DFT results

Cd4TeSe3 in P-43m was studied in vdW-DF-cx, where its calculated widest gap near the Fermi level equals 0.448 eV and its calculated gap between filled and empty levels equals 0.448 eV. Within PBE+D3(BJ), a neutral missing Sr atom (VSr) in rocksalt SrSe (32-atom cell) (remark: doubtful: the moment doesn't fit the electron count, so bands are partly filled on this k-mesh) is found to have a calculated widest gap near the Fermi level of 2.650 eV and a calculated gap between filled and empty levels of 0.000 eV. Experiment gives undoped SrSe (Fm-3m) a band gap of 3.81 eV (single crystal, optical spectra). A neutral N vacancy in Hf2N2O in I4/mmm (25-atom cell) was studied in GGA-PBE (remark: doubtful), where its calculated widest gap near the Fermi level equals 1.085 eV. Within DFT-LDA, a neutral missing Si atom (VSi) in ZrSiC₂ in R3m (28-atom cell) is found to have a calculated widest gap near the Fermi level of 0.803 eV and a calculated gap between filled and empty levels of 0.000 eV. Within DFT-LDA, Mo4S7Se in Pm is found to have a calculated widest gap near the Fermi level of 0.668 eV and a calculated gap between filled and empty levels of 0.668 eV. Substitutional Se on the I site (SeI) (site 3 of 6) in 6H-CdI₂ in P3m1 (4.17% Se) was studied in PBE+D3(BJ), where its calculated widest gap near the Fermi level equals 1.973 eV and its calculated gap between filled and empty levels equals 0.000 eV. In experiments on undoped CdI2 (phase not stated), the band gap is 3.5 eV. Within HSE06@PBE, a neutral O vacancy (4-fold site) in AlGaO3 in P-1 (30-atom cell) is found to have a calculated widest gap near the Fermi level of 4.211 eV and a calculated gap between filled and empty levels of 4.211 eV. In the lab, AlGaO3 (alloy, R-3c) shows a band gap of 6.45 eV (film, XPS energy-loss onset). Within HSE06@PBE, substitutional Sb on the As site (SbAs) (3-fold site) in RbLaAl₂As₂ in Pm (1 in 8) is found to have a calculated widest gap near the Fermi level of 0.590 eV and a calculated gap between filled and empty levels of 0.590 eV. Within GGA-PBEsol, a neutral native Al interstitial (Alᵢ) in LiAlW₂O₈ in P2 (24-atom cell) is found to have a calculated widest gap near the Fermi level of 1.758 eV and a calculated gap between filled and empty levels of 0.040 eV. Ge substituting for Sb in Al3As2Sb in P3m1 (1 in 4) was studied in r²SCANh (remark: doubtful), where its calculated widest gap near the Fermi level equals 0.916 eV, its net spin moment of the cell equals 0.000 μB and its largest spin moment on one atom equals 0.000 μB. Within PBE0@PBE, Sb substituting for Ge (site 1 of 2) in GeSi2N4 in Pm (1 in 4) is found to have a calculated widest gap near the Fermi level of 2.128 eV, a calculated gap between filled and empty levels of 2.016 eV, a net spin moment of the cell of 1 μB and a largest spin moment on one atom of 0.168 μB. P substituting for S (site 1 of 2) in 4H-ZnS in P63mc (1 in 16) was studied in HSE03, where its calculated widest gap near the Fermi level equals 2.798 eV and its calculated gap between filled and empty levels equals 0.000 eV. Experimentally, undoped ZnS (4H, P63mc) has a band gap of 3.85 eV. Within revTPSS, Bi2O2Se in I4/mmm is found to have a calculated widest gap near the Fermi level of 0.522 eV and a calculated gap between filled and empty levels of 0.522 eV. beta-cristobalite SiO₂ in I4̄2d was studied in HSE06@PBE, where its calculated widest gap near the Fermi level equals 7.537 eV and its calculated gap between filled and empty levels equals 7.537 eV. Experiment gives SiO2 (hexagonal, P3121) a band gap of 8.9 eV (direct). Within GGA-PBEsol, substitutional Si on the Sc site (SiSc) in a sheet of ScTeCl (under +1% of biaxial strain in its plane, 8.33% Si) is found to have a calculated widest gap near the Fermi level of 0.602 eV and a calculated gap between filled and empty levels of 0.602 eV. rhombohedral BaTiO₃ was studied in HSE, where its calculated widest gap near the Fermi level equals 3.791 eV and its calculated gap between filled and empty levels equals 3.791 eV. Measurements on BaTiO3 (P4mm) find a band gap of 3.3 eV (n-type). Substitutional Ge on the Al site (GeAl) in a sheet of AlCl₃ (12.5% Ge) was studied in GGA-PBEsol, where its calculated widest gap near the Fermi level equals 3.491 eV and its calculated gap between filled and empty levels equals 0.228 eV. Within DFT-LDA, substitutional Cl on the S site (ClS) (site 2 of 3) in WMoS₃Se in P3m1 (8.33% Cl) is found to have a calculated widest gap near the Fermi level of 0.431 eV and a calculated gap between filled and empty levels of 0.000 eV. Substitutional Mg on the Al site (MgAl) (site 1 of 2) in AlBN₂ in P3m1 (under -2% of biaxial strain in the (0001) plane (on the ordered crystal's own axes), 1 in 8) was studied in GGA-PBEsol, where its calculated widest gap near the Fermi level equals 3.428 eV and its calculated gap between filled and empty levels equals 0.000 eV. Substitutional Pb on the Al site (PbAl) in GaAlAsSb in R3m (1 in 7) was studied in mBJ, where its calculated widest gap near the Fermi level equals 0.711 eV and its calculated gap between filled and empty levels equals 0.000 eV. Within HSEsol, substitutional As on the S site (AsS) in ZrHfS₂Se₂ in P3̄m1 (1 in 8) is found to have a calculated widest gap near the Fermi level of 0.442 eV and a calculated gap between filled and empty levels of 0.000 eV. Within r²SCAN, NbFeSb in F4̄3m is found to have a calculated widest gap near the Fermi level of 0.746 eV and a calculated gap between filled and empty levels of 0.746 eV. Experimentally, it has a band gap of 0.51 eV (at an unstated temperature, from high-temperature transport measurements). Within GGA-PBEsol, Ca₂NI in R3̄m is found to have a calculated widest gap near the Fermi level of 2.192 eV and a calculated gap between filled and empty levels of 2.192 eV. Within r²SCAN+rVV10, W2Mo2S5Se3 in P3m1 is found to have a calculated widest gap near the Fermi level of 0.371 eV and a calculated gap between filled and empty levels of 0.371 eV.